rSCAN predicts that Ta2S5 [I4/mmm, tetragonal] (remark: doubtful: it includes the strain energy of another functional's geometry) has a formation energy of -0.67 eV/atom.
GFN1-xTB (tight binding) gives GeSi7C8 [P3m1, trigonal] (uniaxial ε_[0001] = -2.25%, ε⊥ = 0) an electron effective mass of 0.54 m_e.
DFT (PBE) gives Ta2WN3 [P-6, hexagonal] ([0001] axis strained uniaxially by -0.75%) a density of states within about 0.2 eV of the Fermi level of 0.382 states/eV per atom, an energy relative to the unstrained cell of 0.972 meV/atom and a uniaxial stress, positive in tension of -3.657 GPa.
MACE-MPA-0 (machine-learned potential) gives Ba4MoWCr2O12 [I4/mmm, tetragonal] (remark: not the ground state) a shear modulus (Hill average) of 73.89 GPa, a Young's modulus (Hill average) of 187.4 GPa, an elastic constant C11 of 238.2 GPa, an elastic constant C12 of 79.68 GPa, an elastic constant C13 of 89.60 GPa and an elastic constant C33 of 218.2 GPa.
DFT (PBEsol) predicts that Be3HgS2Se2 [R3m, rhombohedral] has a hole mass (harmonic mean over directions) of 0.348 m_e.
DFT (PBE) predicts that InGaAlAs3 [P3m1, trigonal] has a lattice constant a of 4.161 Å, a lattice constant c of 10.23 Å, a density of 4.721 g/cm³ and a mean distance to the nearest neighbour of 2.514 Å.
DFT-LDA predicts that epsilon-Ti2N [P42/mnm, tetragonal] ([100] axis strained uniaxially by -1.5%) has a density of states within about 0.2 eV of the Fermi level of 0.469 states/eV per atom, an energy relative to the unstrained cell of 1.823 meV/atom and a uniaxial stress, positive in tension of -3.183 GPa.
DFT (PBEsol) predicts that NbCr [Cmmm] has a volume of 14.4 Å³/atom.
DFT-LDA predicts that BiGeSbTe4 [I-4m2, tetragonal] has a formation energy of -0.01 eV/atom.
DFT (PBEsol) gives fluorite-type Al2Cu [Fm-3m] a volume of 15.7 Å³/atom. In experiments on Al2Cu (I4/mcm), the volume is 14.96 Å³/atom (diffraction).
HSE06@PBE predicts that an atomically thin sheet of KBiCl4 has a calculated smallest direct gap of 3.878 eV.
DFT (PBEsol) predicts that LuDyFe4 [F-43m] (+2.4% biaxial strain in the (001) plane) has a magnetic moment of 0.16 μB/atom.
DFT (PBEsol) gives ZrNbCN [P4/mmm, tetragonal] a lowest optical phonon at the zone centre (negative if imaginary) of 203.9 cm⁻¹.
DFT (PBEsol) gives CaNdV2O5 [P4/mmm, tetragonal] (keeping the BaNdV2O5 lattice) a mean distance to the nearest neighbour of 2.083 Å and a mean distance from the Ca site to its 12 nearest neighbours of 2.765 Å.
DFT (r2SCAN) gives Sc5InN6 [Cmmm] a longest distance from In to its first shell of neighbours of 2.340 Å.
DFT (PBEsol) predicts that MnFe2Ni3 [Pmmm, orthorhombic] ((100)-plane biaxial strain: -1.5%) has a magnetic moment of 1.30 μB/atom.
PBE+U predicts that MnFeF4 [P-4m2, tetragonal] has a formation energy of -2.72 eV/atom.
DFT (r2SCAN) gives PbSnO2 [P4mm] a calculated band gap of 0.91 eV.
MACE-MPA-0 (machine-learned potential) predicts that hcp Ni has an energy relative to the fcc structure of 14.81 meV/atom.
DFT-LDA gives CuAu-ordered InGaSb2 [P-4m2, tetragonal] (uniaxial ε_[100] = +1.6%, ε⊥ = 0) a calculated band gap of 0.00 eV. Experimentally, unstrained Ga0.5In0.5Sb (alloy, F-43m) has a band gap of 0.34 eV.
optB88-vdW gives SrAl2HfO6 [P4/mmm, tetragonal] a calculated band gap of 2.19 eV.
r2SCAN+rVV10 predicts that W4S3Se5 [P3m1, trigonal] has a calculated band gap of 0.88 eV.
mBJ gives Ru2Ge3 [P-4c2, tetragonal] a hole mass (harmonic mean over directions) of 0.258 m_e.
DFT (PBEsol) predicts that In2GaAs3 [Imm2] has a formation energy of -0.23 eV/atom.
PET-MAD-S 1.6 (machine-learned potential) predicts that TaWMoN3 [R3, rhombohedral] ((0001)-plane biaxial strain: -1.5%) has a volume of 10.1 Å³/atom.
DFT (PBE) gives Ruddlesden-Popper La2CoO4 [I4/mmm, tetragonal] (↑↓↑↓ spin stacking of (001) planes) (remark: doubtful: the average over energy may be far from the value at the Fermi level itself, and can even change the other way) a density of states within about 0.4 eV of the Fermi level of 0.312 states/eV per atom.
MACE-MPA-0 (machine-learned potential) gives Pb2ZrSnO6 [Pmm2, orthorhombic] (remark: without LO-TO splitting) a highest zone-center phonon of 662 cm-1.
DFT (PBEsol) gives Al2PSb [R3m, rhombohedral] ((10-10)-plane biaxial strain: -1%) a volume of 24.3 Å³/atom.
DFT (PBE) predicts that Co4GeSi3 [R3, rhombohedral] (at 3 gigapascals) has a lattice constant a of 6.292 Å, a lattice constant c of 7.766 Å, a density of 7.345 g/cm³, a mean distance to the nearest neighbour of 2.325 Å, a shortest distance from Si to its first shell of neighbours of 2.312 Å and a longest distance from Si to its first shell of neighbours of 2.786 Å.
AM05 predicts that CoPt2Ni [R3m, rhombohedral] has a density of states within about 0.2 eV of the Fermi level of 1.121 states/eV per atom, a mean Fermi velocity of 3.617 10⁵ m/s, a spin polarisation near the Fermi level of -57.53 % and a largest spin moment on one atom of 1.962 μB.
TPSS predicts that CoAg2Al [P3m1, trigonal] (remark: doubtful) has a largest spin moment on one atom of 1.330 μB.
GFN1-xTB (tight binding) predicts that InGa7P5As3 [Cm, monoclinic] ([010] axis strained uniaxially by -1%) has an energy relative to the unstrained cell of 0.683 meV/atom and a uniaxial stress, positive in tension of -0.959 GPa.